DFT results

| Formula | Space group | Functional | Remark | Result | experiment |
|---|---|---|---|---|---|
| MnReF6 | #148 | r²SCAN+U | - | highest magnetic moment on any atom 4.26 μB; net magnetization 0.21 T | - |
| XA-type Fe2CoSi | - | r2SCAN meta-GGA | - | highest magnetic moment on any atom 2.81 μB; net magnetization 1.42 T; spin polarization ratio at the Fermi energy (absolute value) 15 %; energy change from FM to the most stable non-FM ordering 127 meV per magnetic atom | saturation moment per atom = 1.3 μB (polycrystal, 1.8 K, SQUID magnetometry) |
| Gd3Sb5O12 | #217 | r2SCAN meta-GGA | the magnetic order is undecided | highest magnetic moment on any atom 6.86 μB; net magnetization 0.25 T; energy change from FM to the most stable non-FM ordering -1 meV per magnetic atom | - |
| V6O13 | #69 | r2SCAN meta-GGA | the magnetic order is undecided | highest magnetic moment on any atom 0.77 μB; net magnetization 0.00 T; spin polarization ratio at the Fermi energy (absolute value) 0.00 %; energy change from FM to the most stable non-FM ordering -1 meV per magnetic atom | - |
| Np2C3 | #220 | r2SCAN meta-GGA | - | highest magnetic moment on any atom 3.00 μB; net magnetization 0.00 T; spin polarization ratio at the Fermi energy (absolute value) 0.00 %; energy change from FM to the most stable non-FM ordering -16 meV per magnetic atom | saturation moment per atom = 0.32 μB (Pu2C3 type) |
| Ba3CaIr2O9 | #164 | r2SCAN meta-GGA | the magnetic order is undecided | highest magnetic moment on any atom 0.82 μB; net magnetization 0.22 T; spin polarization ratio at the Fermi energy (absolute value) 100 %; energy change from FM to the most stable non-FM ordering 1 meV per magnetic atom | - |
| NiAsO3 | P21/c | r²SCAN+U | - | highest magnetic moment on any atom 1.70 μB; net magnetization 0.00 T; energy change from FM to the most stable non-FM ordering -12 meV per magnetic atom | - |
| CaFe2O4 | #227 | r²SCAN+U | - | highest magnetic moment on any atom 4.02 μB; net magnetization 0.00 T; energy change from FM to the most stable non-FM ordering -17 meV per magnetic atom | CaFe2O4 (Pnma): ordered moment = 4 μB (for Fe, 4.2 K) |
| Mg2Zr | #139 | r2SCAN meta-GGA | - | highest magnetic moment on any atom 0.49 μB; net magnetization 0.00 T; spin polarization ratio at the Fermi energy (absolute value) 0.00 %; energy change from FM to the most stable non-FM ordering -8 meV per magnetic atom | - |
| Li7Cu5Mn12O32 | #1 | r²SCAN+U | - | highest magnetic moment on any atom 2.74 μB; net magnetization 0.67 T; energy change from FM to the most stable non-FM ordering -20 meV per magnetic atom | - |
| Gd3ONSe2 | #12 | r2SCAN meta-GGA | the magnetic order is undecided | highest magnetic moment on any atom 6.86 μB; net magnetization 0.00 T; energy change from FM to the most stable non-FM ordering -6 meV per magnetic atom | - |
| Li3Ir | Pnma | r2SCAN meta-GGA | the magnetic order is undecided | highest magnetic moment on any atom 0.14 μB; net magnetization 0.02 T; spin polarization ratio at the Fermi energy (absolute value) 53 %; energy change from FM to the most stable non-FM ordering 0.0 meV per magnetic atom | - |
| CaFeO4 | #13 | r2SCAN meta-GGA | - | highest magnetic moment on any atom 2.11 μB; net magnetization 0.00 T; energy change from FM to the most stable non-FM ordering -67 meV per magnetic atom | - |
| K2Ni3F8 | #12 | r²SCAN+U | the magnetic order is undecided | highest magnetic moment on any atom 1.75 μB; net magnetization 0.36 T; energy change from FM to the most stable non-FM ordering 0.0 meV per magnetic atom | - |
| Gd2(CN2)NBr | #65 | r2SCAN meta-GGA | the magnetic order is undecided | highest magnetic moment on any atom 6.85 μB; net magnetization 0.00 T; energy change from FM to the most stable non-FM ordering -4 meV per magnetic atom | - |
| Mn3C | Pnma | r2SCAN meta-GGA | the magnetic order is undecided | highest magnetic moment on any atom 2.86 μB; net magnetization 0.73 T; spin polarization ratio at the Fermi energy (absolute value) 18 % | - |
| MgV3O8 | #14 | r²SCAN+U | the magnetic order is undecided | highest magnetic moment on any atom 0.70 μB; net magnetization 0.08 T; energy change from FM to the most stable non-FM ordering 0.0 meV per magnetic atom | - |
| SrCo2(AsO4)2 | P-3 | r²SCAN+U | - | highest magnetic moment on any atom 2.49 μB; net magnetization 0.00 T; energy change from FM to the most stable non-FM ordering -1 meV per magnetic atom | - |
| V8Be | I4/mmm | r2SCAN meta-GGA | the magnetic order is undecided | highest magnetic moment on any atom 0.52 μB; net magnetization 0.00 T; spin polarization ratio at the Fermi energy (absolute value) 0.00 %; energy change from FM to the most stable non-FM ordering -2 meV per magnetic atom | - |
| CuRuO4 | #30 | r2SCAN meta-GGA | - | highest magnetic moment on any atom 1.03 μB; net magnetization 0.00 T; spin polarization ratio at the Fermi energy (absolute value) 0.00 % | - |
| PdV2O6 | #136 | r²SCAN+U | - | highest magnetic moment on any atom 0.78 μB; net magnetization 0.00 T; energy change from FM to the most stable non-FM ordering -20 meV per magnetic atom | - |
| V4O9 | #62 | r²SCAN+U | the magnetic order is undecided | highest magnetic moment on any atom 0.68 μB; net magnetization 0.15 T; spin polarization ratio at the Fermi energy (absolute value) 100 %; energy change from FM to the most stable non-FM ordering 3 meV per magnetic atom | - |
| Tl2MnSnTe4 | #121 | r2SCAN meta-GGA | - | highest magnetic moment on any atom 4.41 μB; net magnetization 0.00 T; energy change from FM to the most stable non-FM ordering -14 meV per magnetic atom | - |
| MgFe6Ge6 | P6/mmm | r2SCAN meta-GGA | - | highest magnetic moment on any atom 2.49 μB; net magnetization 0.00 T; spin polarization ratio at the Fermi energy (absolute value) 0.00 %; energy change from FM to the most stable non-FM ordering -32 meV per magnetic atom | ordered moment = 1.59 μB (for Fe, powder neutron diffraction) |